DFT results

formula  space group  method  bulk modulus [GPa]  measured
strontianite (SrCO3)  -  HSEsol  66  bulk modulus = 62 GPa (powder, high-pressure X-ray diffraction)
zircon-type LuPO4  I41/amd  r2SCAN0  168  bulk modulus = 184 GPa (powder, high-pressure X-ray diffraction)